ordered ZnIn0.5Al1.5O4 (R-3m), pressure: 12 GPa / GGA-PBEsol / average volume per atom: 9.7 Å3/atom
HfZrO3Se (Pmm2) / PBE0@PBE / calculated minimum vertical band gap: 2.840 eV
Co5Pd (Amm2), ε_biax = +1.5% in the (001) plane / MEAM (force field) / strain energy: 6.358 meV/atom / mean biaxial stress (tension positive): 5.570 GPa
wurtzite GaAs / r²SCAN / Debye temperature derived from elastic moduli: 345.9 K; vs measured: GaAs (F-43m): Debye temperature 345 K
Ga2AlAs3 (Imm2), -1% biaxial strain in the (001) plane / LDA (remark: without LO-TO splitting) / highest phonon wavenumber at q = 0 (without LO–TO splitting): 371 cm^-1
In3As2Sb (I-4m2) / GGA-PBE / enthalpy of formation: -0.19 eV per atom
LiCo2F7 (C2/c) / PBE+U / highest spin moment of any atom: 3.230 Bohr magnetons
TaMoS4 (Pm) / LDA (remark: doubtful: it includes the strain energy of another functional's geometry) / enthalpy of formation: -1.15 eV per atom
trigonal Te / r²SCAN / stiffness matrix element C13: 17.09 GPa / stiffness matrix element C33: 61.47 GPa / stiffness matrix element C44: 24.38 GPa / νH: 0.217 / polycrystalline longitudinal sound velocity: 2.329 km/s / speed of sound (shear waves, polycrystal): 1.400 km/s; vs measured: C13 24.9 GPa (trigonal, single crystal, constant electric field), C33 72.2 GPa (single crystal, 295 K, sound velocity), C44 31.4 GPa (trigonal, single crystal), Poisson's ratio 0.33 (hexagonal), longitudinal speed of sound 2610 m/s, transverse speed of sound 1.41 km/s (polycrystal, 98% dense, ultrasonic pulse-echo)
Li2HgGeO4 (C2221), +3% uniaxial strain along [010] / GGA-PBEsol / maximum distance from Hg to its first-shell neighbors: 2.290 angstrom / mean lateral strain ε_lat: -0.981 %
ordered Nb0.25Ta0.75 (P2/m) / GGA-PBEsol / average nearest-neighbor distance at the 8-coordinate Ta site: 2.842 angstrom
PtAg (P-6m2) / WC / N(E) within ~0.2 eV of EF: 0.399 states/eV per atom / ⟨vF⟩: 8.571 10⁵ m/s
ordered Sn0.625Ge0.375 (Cm), uniaxially strained by +1% along [010] / r²SCAN / lattice constant a: 16.27 angstrom / lattice parameter b: 4.447 angstrom / lattice parameter c: 7.605 angstrom / theoretical density: 5.513 g/cm³ / average nearest-neighbour interatomic distance: 2.640 angstrom / minimum distance from Sn to its nearest neighbors: 2.646 angstrom
Ba2ZrSnO6 (P4/mmm) / r²SCAN / enthalpy of formation: -3.04 eV per atom
ordered Cd0.5Zn0.5ClBr (Cm), ε_biax = +2% in the (100) plane / PBE+D3(BJ) / strain energy: 4.154 meV/atom / mean biaxial stress (tension positive): 1.424 GPa
TiVO4 (Pnc2), ε_biax = -3.6% in the (100) plane / GGA-PBE / net spin moment: 0.17 μ_B/atom